Computed values

| crystal | symmetry | case | theory | atomic volume [Å^3/atom] | observed |
|---|---|---|---|---|---|
| BiGaO3 | C2/c | - | r²SCAN | 12.0 | - |
| GaSi2Sb | R-3m | - | r2SCAN+rVV10 | 24.0 | - |
| Th4CoPd14In | C2/m | - | r²SCAN | 17.8 | - |
| TaFe2As3 | Pmn21 | - | r2SCAN+rVV10 | 15.2 | - |
| Mo3Fe | Pm-3n | - | r²SCAN | 14.8 | - |
| NiPt | Pmma | no spin | r²SCAN | 12.9 | - |
| BeTe | P42/mnm | - | r2SCAN+rVV10 | 23.5 | - |
| TiO(NO3)2 | Pnma | - | r2SCAN+rVV10 | 11.6 | - |
| Sr3RuSb3 | P-6m2 | - | r²SCAN | 32.2 | - |
| Y2PtP2S | C2/m | - | r2SCAN+rVV10 | 23.3 | - |
| MgSc3GeN5 | Cmc21 | - | r²SCAN | 11.3 | - |
| Ni3TiO5 | Cm | - | r2SCAN+U | 10.1 | - |
| Fe2Be13B4 | R-3m | - | r²SCAN | 7.4 | - |
| TaRhCu | I4mm | - | r²SCAN | 14.6 | - |
| V4Si | R-3 | - | r²SCAN | 12.9 | - |
| Sr8Ru4WTeO24 | P-1 | - | r²SCAN | 12.8 | - |
| MnNBr | Pmmn | - | r2SCAN+rVV10 | 16.6 | - |
| CuGaMoO5 | Pca21 | - | r²SCAN | 12.8 | - |
| Pd6SnGeSb | P-6 | - | r²SCAN | 16.5 | - |
| Cu2SiO3 | C2 | - | r²SCAN | 13.1 | - |
| AlGe | Cmcm | - | r²SCAN | 19.7 | - |
| Cu2SeO6 | P-1 | - | r2SCAN+rVV10 | 11.3 | - |
| Bi2MnSnS6 | P42/nnm | - | r2SCAN+rVV10 | 25.7 | - |
| MoGa2Si | C2/c | - | r²SCAN | 17.8 | - |
| Rb2RuO4 | P21/c | - | r²SCAN | 19.9 | - |
| Mg3TiO5 | R-3m | - | r²SCAN | 10.3 | - |
| LaIrSi | P213 | - | revTPSS | 21.6 | volume 21.47 Å³/atom (diffraction) |
| CoSn | R-3m | - | r²SCAN | 19.6 | - |
| Cs5Ni2Fe3O10 | Cc | - | r2SCAN+U | 18.1 | - |
| Sb2SiS5 | P21212 | - | r2SCAN+rVV10 | 26.4 | - |
| β-Ga2O3 | C2/m | spin polarization neglected | r²SCAN | 10.5 | Ga2O3 (C2/m): volume 10.44 Å³/atom (273 K, diffraction) |
| ordered Sc0.75Ga0.25N | P3m1 | - | r²SCAN | 11.4 | - |